Calculated properties

MnFeAl (space group Pmmm, No. 47) by r2SCAN meta-GGA -> density 5.84 g/cc, energy above the lowest-energy combination of other phases 96 meV/atom, crystal binding energy relative to isolated atoms 3.97 eV/atom, Fermi-level density of states 0.53 per eV per atom
Ca₃Fe₂Re₂O₁₂ (space group P1, No. 1) by r2SCAN+U -> ΔEf -2.35 eV/atom
indium gallium zinc oxide (space group R3m, No. 160) by HSE06+D3 -> calculated electronic band gap 3.14 eV; vs measured: ZnInGaO4 (phase not stated): band gap = 3.4 eV
Cu2CdGeTeSe3 (space group Cm), (010) surface by RPBE (remark: relaxed again to a volume 9% larger than its try's) -> *CO adsorption energy ΔE from RPBE -0.63 eV
Ge₃Sb₄O₁₂ (space group I-43d, No. 220) by HSE06 hybrid DFT -> calculated minimum direct band gap 4.77 eV
Zr₂TiN₃ (space group P-3m1, No. 164) by r2SCAN meta-GGA -> spin polarization P of the electric current (P < 0 for minority spin) 0.00 %
Ba₂₄OsV₇O₄₀ (space group I-4m2, No. 119) by r2SCAN+U -> density 5.88 g/cc, energy above the lowest-energy combination of other phases 66 meV/atom
KCu₂VS₄ (space group Ama2, No. 40) by r2SCAN meta-GGA -> density 3.24 g/cc, energy above the lowest-energy combination of other phases -4 meV/atom, crystal binding energy relative to isolated atoms 4.11 eV/atom
orthorhombic LaGaO3 (space group Pnma), interstitial O by r2SCAN, against HSE06's band edges -> defect donor level below the conduction band edge 4.85 eV, acceptor ionization energy 3.04 eV, distance of the deepest charge transition level from the closer band edge 2.38 eV
CdBe₂Se₃ (space group Cmc2₁, No. 36) by r2SCAN+U, scaled to measurement -> photoluminescence (PL) emission energy of divalent manganese from r2SCAN with a Hubbard U correction 2.23 eV
Zr3Tc2In (space group P4/mmm) by r2SCAN+rVV10 -> shear modulus μ 62 GPa, modulus of elasticity 162 GPa
BaZnO2 (space group Cmcm) by HSE06 hybrid DFT -> calculated minimum direct band gap 3.87 eV, calculated electronic band gap Eg with SOC included 3.87 eV
Na₂MnCr₂O₆ (space group Cmcm, No. 63) by r2SCAN+U -> B0 109 GPa
TbCoSi₂ (space group Cmcm, No. 63), (110) facet by RPBE -> RPBE ΔE_ads(*N) -0.75 eV
D0a MoNi₃ by r2SCAN meta-GGA -> B0 256 GPa
BaCu₃Sb₂ (space group C2/m, No. 12) by r2SCAN+rVV10 -> elongation of the Wulff shape 1.08, Wulff shape flatness 1.15, fraction of the Wulff shape covered by the predominant {hkl} family 15 %, average surface energy of the equilibrium crystal shape 0.778 J m⁻², formation energy of a 5-nanometer particle -0.282 eV/atom, sphericity of the Wulff shape 0.95
TlHgCl₃ (space group Pnma, No. 62) by HSE06+D3 -> calculated electronic band gap 3.76 eV; vs measured: band gap = 2.74 eV (single crystal, 292 K, optical absorption edge)
Sn₅W₈O₂₂ (space group P6₃/m, No. 176) by r2SCAN meta-GGA -> ΔEf -1.97 eV/atom
Y₂Al₃Si₄ (space group Cmce, No. 64), (110) facet by r2SCAN meta-GGA -> γ_surf 0.87 J m⁻²
Ag₇In₆ (space group R-3m, No. 166), (0001) facet by r2SCAN meta-GGA -> work function Φ 4.17 eV
CaGe₂Cl₆ (space group P2₁/c, No. 14) by r2SCAN+rVV10 -> net magnetization 0.00 μB/atom
Mg₃Pd₄Sb (space group R-3m, No. 166) by r2SCAN meta-GGA -> ΔEf -0.67 eV/atom
MgSnP₂ (space group I-42d, No. 122) by derived from HSE06, and from the study of doping limits (r2SCAN, against HSE06's band edges) -> energy difference between the n-type and p-type doping limits 1.28 eV
Cs16IF15 (space group Fm-3m) by r2SCAN, harmonic -> r2SCAN wavenumber of the lowest Γ-point optical phonon (negative when imaginary) -34 cm^-1, highest optical phonon frequency at the Gamma point calculated with r2SCAN without LO/TO splitting 211 cm^-1, softest cell-doubling zone-boundary phonon in r2SCAN (imaginary frequencies given as negative) -36 cm^-1, r2SCAN imaginary soft-mode frequency (most negative value, 0 if none) -36 cm^-1, highest phonon frequency calculated with r2SCAN 222 cm^-1
LaY₁₅Mo₁₆O₄₈ (space group Cm, No. 8), (100) facet by r2SCAN+U -> γ_surf 1.66 J m⁻²
RuNbO₄ (space group I4₁md, No. 109), V_O[0] by r2SCAN with the RPA's correction -> formation energy of a neutral O vacancy including the random phase approximation correction 4.33 eV
Mg2Si (space group Fm-3m) by HISS -> band gap calculated with HISS 0.72 eV, calculated Eg^dir − Eg (HISS) 2.19 eV; vs measured: band gap = 0.77 eV (cubic)
Han purple (BaCuSi₂O₆) (space group I4/mmm, No. 139) by r2SCAN meta-GGA -> ΔEf -2.69 eV/atom
Hf5Ge3O (space group P63/mcm), no spin by r2SCAN meta-GGA -> density 12.51 g/cc, crystal binding energy relative to isolated atoms 6.38 eV/atom, Fermi-level density of states 0.378 per eV per atom
CaNiSi₂O₆ clinopyroxene by r2SCAN meta-GGA -> atomic volume 10.9 A^3/atom; vs measured: volume = 10.89 Å³/atom (diffraction)
Cs₂UF₇ (space group P2₁/c, No. 14), (10-2) facet by r2SCAN+rVV10 -> γ_surf 0.19 J m⁻²
Zn₂AuAlS₄ (space group I-42m, No. 121) by r2SCAN meta-GGA -> ion-clamped dielectric constant 6.08, lowest Γ-point optical vibrational wavenumber 22 cm^-1, max. Gamma-point phonon frequency (incl. LO/TO splitting) 483 cm^-1